According to PBE+D3(BJ), a sheet of GaSe (P-6m2) (4 layers) has a calculated electronic band gap of 1.11 eV. As measured, GaSe (trilayer, P-6m2) has a band gap of 2.3 eV (few layers, film, 3 layers, scanning tunnelling spectroscopy).

According to DFT-PBEsol, B2NP (R3m) has a mean atomic volume of 8.7 Å^3/atom.

At the DFT-PBE level, an In dopant on an Al site in aluminum nitride (AlN) (F-43m) (substitution level 1/27) shows a substitution energy of 3.53 eV.

At the DFT-PBE level, a neutral Fe-on-Ni antisite in Fe6PtNi intermetallic (Fm-3m) (periodic cell with 32 atoms) shows a mean radial displacement of the defect's first coordination shell (positive outward) of 0.020 Å and a largest displacement of a host atom of 0.020 Å.

According to DFT-PBEsol, Cs2ClBr (P4/mmm) (under +1.2% of biaxial strain in the (001) plane) has a cell parameter a of 4.203 Å and a unit cell dimension c of 8.277 Å.

According to GFN1-xTB (tight binding), P substituting for Se (site 6 of 6) in SnPt3S2Se6 (P3m1) (1 in 24) has an electronic DOS in a window of about ±0.4 eV centered on the Fermi energy of 0.258 states/eV per atom.

At the DFT (r2SCAN) level, a slab cut parallel to the (0001) plane of tantalum digermanide (TaGe2) (about 9 Å thick, with aluminum in place of the outermost germanium) shows a work function of 4.20 eV.

According to DFT-PBEsol, ZnTe (F-43m) has a calculated electronic band gap of 0.99 eV. When it is measured, the band gap is 2.26 eV (cubic, 300 K).

According to DFT-PBEsol, a Ca dopant on a Ba site in BaAu5 intermetallic (P6/mmm) (substitution level 1/6) has a substitution energy of 0.25 eV.

At the GLLB-SC level, Be4 Se1 Te3 (P-43m) shows an average electron effective mass of 0.39 m0.

According to DFT-PBEsol, Bi1 Ge2 S5 Sb1 (Cm) has a ΔHf of -0.29 eV atom⁻¹.

At the DFT-PBEsol level, the (0001) surface of YGa3 (P63/mmc) (9.0 Å film) (remark: doubtful) shows an electronic DOS in a window of about ±0.2 eV centered on the Fermi energy of 0.699 states/eV per atom.

At the DFT-PBE level, a neutral missing Ge atom in hexagonal germania (periodic cell with 27 atoms) shows a net magnetic moment of the simulation cell (spin only) of 4 Bohr magnetons.

According to DFT (LDA), Ag1 Cd1 O4 P1 (Cmcm) has a mean atomic volume of 12.0 Å^3/atom.

At the DFT (r2SCAN) level, cubic cadmium selenide (110) (F-43m) (11.0 Å thick film) shows an E_vac − E_CBM of 4.29 eV. In the lab, CdSe (P63mc) shows an electron affinity of 4.87 eV (photoemission ionisation energy minus band gap).

According to DFT-PBEsol, IrCo2 intermetallic (Immm) (remark: doubtful) has a mean atomic volume of 11.4 Å^3/atom.

At the DFT (r2SCAN) level, the (010) surface of gallium aluminum antimonide GaAlSb2 (Cm) (5.6 Å thick film) (remark: doubtful: it includes the strain energy of another functional's geometry) shows a γ_surf of 0.22 J m⁻².

At the r2SCAN+D3(BJ) level, a neutral Be vacancy in BeBr2 (Ibam) (30-atom cell, Br-rich) shows a formation energy E_f of 0.88 eV.

At the DFT (r2SCAN) level, the (10-10) surface of potassium magnesium antimonide KMgSb (P6_3mc) (8.3 Å thick film) shows an E_vac − E_CBM of 1.50 eV.

At the Buckingham (force field) level, the (010) surface of brookite TiO2 (Pbca) (4.6 Å film) shows a γ_surf of 2.11 J m⁻². Experimentally, TiO2 (brookite, Pbca) has a mean surface energy of 1 J/m² (calorimetry).

At the DFT (LDA) level, a slab cut parallel to the (11-20) plane of sodium yttrium fluoride (NaYF4) (~8 Å slab cut parallel to the {110} planes of the cubic parent structure) shows an E_vac − E_CBM of 1.61 eV.

According to DFT-PBE, As1 In4 P2 Sb1 (Pmm2) (remark: doubtful) has a GH of 25.50 GPa, a Young's modulus (Voigt–Reuss–Hill average) of 65.27 GPa, a polycrystalline Poisson's ratio ν (Hill average) of 0.280, a Vickers hardness predicted by an empirical model of 3.850 GPa, a speed of sound (longitudinal, polycrystalline) of 4.068 km/s and a shear sound speed (polycrystalline) of 2.250 km/s.

At the r2SCAN+rVV10 level, a neutral H interstitial in Rb2MnS2 (Ibam) (30-atom cell, from the pure elements) (remark: not the ground state; doubtful: it includes the strain energy of another functional's geometry) shows a formation energy E_f of 1.05 eV.

According to DFT-PBE, anti-CdI2-type dititanium oxide (10-10) (P-3m1) (12.9 Å thick film) has a γ_surf of 2.60 J m⁻².

According to DFT-PBEsol, a Sb dopant on a Sn site (next to 2 C) in C1 Ge3 Si2 Sn2 (Pm) (25% Sb-doped) has a cell parameter a of 5.492 Å, a unit cell dimension b of 4.017 Å, a unit cell dimension c of 7.753 Å, a doped-site bond distance d_avg, averaged over the 2 nearest neighbours of 2.320 Å and a change in average atomic volume of 0.649 %.

At the PET-OMat-S (machine-learned potential) level, a Fe dopant on a Co site in cobalt nickel silicide CoNiSi4 (P4/mmm) (substitution level 1/4) shows a substitution energy of 0.36 eV.

At the DFT-PBEsol level, the strontium titanium oxide Sr4Ti3O10 (I4/mmm) shows a cell parameter a of 3.890 Å and a unit cell dimension c of 27.99 Å. As measured, it has a = 3.9 Å (Ruddlesden-Popper n=3).

At the DFT-PBE level, C2 Nb1 Si1 (P3m1) shows an electronic DOS in a window of about ±0.4 eV centered on the Fermi energy of 0.292 states/eV per atom.

According to DFT (LDA), a W dopant on a Mo site in 2H-molybdenum ditelluride (P6_3/mmc) (+2% (0001) epitaxial strain, dopant fraction 1/8) (remark: doubtful: it includes the strain energy of another functional's geometry) has a substitution energy of 0.58 eV.

At the TPSS level, Mg5SSe3Te (Imm2) shows a calculated electronic band gap of 1.96 eV.

At the DFT (LDA) level, Fe4 S5 Te3 (R3) (remark: doubtful: it includes the strain energy of another functional's geometry) shows a ΔHf of -0.49 eV atom⁻¹.

According to DFT-PBE, the potassium neodymium oxide KNdO2 (R-3m) has a mean atomic volume of 17.8 Å^3/atom.